First-principles data

monoclinic Hf₃Nb₂Cr₃N₈ (Pm) / CHGNet 0.3.0 (machine-learned potential) / volume: 10.4 Å³/atom
cubic caesium lead bromide (Pm3̄m), uniaxially strained by +1.6% along [111] / PBEsol / volume: 42.3 Å³/atom [measured: unstrained CsPbBr3 (Pm-3m): volume 40.45 Å³/atom (diffraction)]
tetragonal tungsten(VI) sulfide (WS₃) (P4/nmm) / PBEsol / volume: 29.1 Å³/atom
cubic NaWO₃ / PET-MAD-S 1.6 (machine-learned potential) / volume: 11.7 Å³/atom [measured: volume 11.41 Å³/atom (diffraction)]